| Compound | Symmetry | Method | Result | experiment |
|---|---|---|---|---|
| InTiTaO6 | P42nm | r2SCAN meta-GGA | mean atomic volume 12 Å³ per atom | - |
| NaSn2Br5 | P21/m | r2SCAN+rVV10 | total magnetic moment per atom 0.0 μB/atom | - |
| GaSi2P | Pmm2 | r2SCAN meta-GGA | theoretical lowest direct bandgap 1.09 eV | - |
| LiAu2 | Fd-3m | r2SCAN meta-GGA | total magnetic moment per atom 0.0 μB/atom | - |
| YThB2N2 | Amm2 | r2SCAN meta-GGA | E_f -1.4 eV/atom | - |
| Th2HgTe | Fm-3m | r2SCAN+rVV10 | calculated density 11.73 g cm⁻³; energy above the lowest-energy combination of other phases 180 meV/atom; cohesion energy 4.60 eV/atom; electronic DOS g(EF) 1.07 per eV per atom | - |
| RaAgO2 | Cmcm | r2SCAN+rVV10 | theoretical E_gap 0.0 eV | - |
| indium sulfide bromide | Pmmn | optB86b-vdW | total magnetic moment per atom 0.0 μB/atom | - |
| Y3Mg3Pt4Au2 | P-3m1 | r2SCAN meta-GGA | E_f -1.0 eV/atom | - |
| Pb3SnSe3I2 | P3m1 | r2SCAN+rVV10 | E_f -0.6 eV/atom | - |
| Cd2ZnGe3O9 | P-3 | an optimally tuned hybrid (PBE-based) | tuned SR EXX fraction 25.7 %; Wannier spread Ω of the orbital used for tuning 1.00 Å² | - |
| LiI | P63/mmc | HSE06 hybrid DFT | theoretical lowest direct bandgap 5.36 eV | LiI (Fm-3m): band gap = 6.4 eV |
| CaGaCH | P4/nmm | r2SCAN meta-GGA | calculated density 3.89 g cm⁻³; energy above the lowest-energy combination of other phases 451 meV/atom; cohesion energy 3.74 eV/atom | - |
| HgTeF6 | R3 | r2SCAN+D4 | calculated density 6.25 g cm⁻³; energy above the lowest-energy combination of other phases 94 meV/atom | - |
| Li12Zn3Al3Sn2 | R3m | r2SCAN meta-GGA | calculated density 3.13 g cm⁻³; energy above the lowest-energy combination of other phases 21 meV/atom; cohesion energy 2.33 eV/atom; electronic DOS g(EF) 0.23 per eV per atom | - |
| MgCdGeSe4 | Imma | r2SCAN meta-GGA | calculated density 5.11 g cm⁻³; energy above the lowest-energy combination of other phases 145 meV/atom; cohesion energy 3.03 eV/atom; electronic DOS g(EF) 0.01 per eV per atom | - |
| Lu2Au | Pnma | r2SCAN meta-GGA | solar-weighted absorptance of a planar surface 47 %; negative of the ratio of the real to the imaginary part of the permittivity at 633 nm 0.00; reflectivity at 633 nm 53 %; luminous transmittance in daylight (10 nm film) 27 % | - |
| La2MgO4 | Cmce | r2SCAN+rVV10, averaged at 300 K | ⟨mh*⟩ 2.75 m0 | - |
| lead bromide | R-3m | r2SCAN+rVV10 | electron effective mass for density of states calculations 0.749 m0; lightest principal electron mass 0.354 m0; maximum directional electron effective mass 4.11 m0; splitting between the lowest and next conduction bands at the conduction band minimum 1.68 eV; DOS effective mass md* for holes 6.76 m0; lowest hole effective mass in any crystal direction 1.324 m0 | - |
| Sc2B | R-3m | DFT (PBEsol) | E_f 0.0 eV/atom | - |
| Ta4MoTe2 | I4/mmm | r2SCAN+rVV10, from the optical spectrum | intraband plasma energy ħω_p 2.83 eV | - |
| BiTeI | Pnma | r2SCAN+rVV10 | average electron effective mass 0.32 m0 | - |
| Tl3AsO4 | Imm2 | r2SCAN meta-GGA | theoretical E_gap 2.7 eV | - |
| Re2BeSi | P4mm | PBEsol with the coupling to phonons | γ 2.03 mJ/(mol K²) | - |